Simulation summary

According to LDA+U, BiLiO$_{12}$V$_4$ (P$\bar{1}$) (at 2.5 GPa) has a calculated bandgap of 1.5 eV.
At the DFT (PBEsol) level, B$_{12}$C$_2$Ge (Cm) (under uniaxial strain of -2.4% in the [001] direction) shows a calculated bandgap of 2.5 eV.
According to hybrid DFT (HSE06), Mo$_2$O$_6$RbY (P4/mmm) (lattice fixed to that of RbYV$_2$O$_6$) has a calculated bandgap of 0.0 eV.
According to DFT (PBE), AgZr$_2$ (Fmmm) has a calculated bandgap of 0.0 eV.
At the GW (G0W0 from PBE) level, sulvanite copper niobium sulfide (P$\bar{4}$3m) (under uniaxial strain of +2% in the [001] direction) shows a calculated bandgap of 2.6 eV.
According to DFT (PBEsol), ClFeO$_3$Sr$_2$ (P4/nmm) (under uniaxial strain of +3% in the [110] direction) has a calculated bandgap of 0.0 eV.
At the DFT (r2SCAN) level, BNP$_2$ (Pmm2) shows a calculated bandgap of 0.0 eV.
According to HSE06@PBE, LaLuO3 (P3m1) (+1.5% biaxial strain in the (0001) plane) has a calculated bandgap of 5.9 eV. In the lab, LaLuO3 (Pnma) shows an optical gap of 5.6 eV (at an unstated temperature, on a single crystal).
At the HSE06@PBE level, a sheet of WS2 shows a calculated bandgap of 2.5 eV.
According to HSE06@PBE, GeO$_6$Si$_2$ (C2) has a calculated bandgap of 6.8 eV.
At the PBE0@PBE level, ordered Ge$_{0.75}$Si$_{0.25}$O$_2$ (R$\bar{3}$) shows a calculated bandgap of 4.0 eV.
According to DFT (PBE), AlGa$_2$N$_3$ (Cm) (+3% [100] uniaxial strain, lateral dimensions fixed) has a calculated bandgap of 2.0 eV. In experiments on AlGa2N3 (alloy, P63mc), the band gap is 4.09 eV (film, photoluminescence peak).
According to DFT (PBE), C$_2$N$_2$Nb$_3$Ta (Pmm2) (-0.75% equibiaxial strain in (100)) has a calculated bandgap of 0.0 eV.
At the hybrid DFT (HSE06) level, zinc germanium dinitride (ZnGeN$_2$) (P3m1) shows a calculated bandgap of 0.5 eV. Measurements on ZnGeN2 (orthorhombic, Pna21) find a band gap of 3.3 eV (direct).
According to DFT (PBE), AgMo$_4$ (I4/mmm) has a calculated bandgap of 0.0 eV.
At the DFT (PBE) level, ordered Hf$_{0.5}$Zr$_{0.5}$O$_2$ (P$\bar{4}$m2) (lattice fixed to that of HfTiO$_4$) shows a calculated bandgap of 4.4 eV.
According to DFT (LDA), MgCd3Se2Te2 (P3m1) has a calculated bandgap of 0.2 eV.
According to DFT (PBEsol), Mg3SSe2 (Imm2) has a calculated bandgap of 2.6 eV.
According to DFT (PBEsol), a two-dimensional crystal of BiSbSnTe$_4$ has a calculated bandgap of 0.7 eV.
At the revPBE level, a two-dimensional crystal of carbon (C) shows a calculated bandgap of 0.0 eV.
According to GFN1-xTB (tight binding), Ag5FBr4 (I4/mmm) has a calculated bandgap of 1.3 eV.
According to DFT (PBE), barium cadmium niobate (Ba$_3$CdNb$_2$O$_9$) (P$\bar{3}$m1) has a calculated bandgap of 3.0 eV.
At the PBE0 level, BiGe$_2$SbSe$_5$ (R3m) (remark: doubtful: the step to a band edge, which was taken from another method's bands, may not hold here) shows a calculated bandgap of 0.6 eV.
According to optB86b-vdW, ordered PbSe$_{0.25}$Te$_{0.75}$ (C2/m) has a calculated bandgap of 0.7 eV.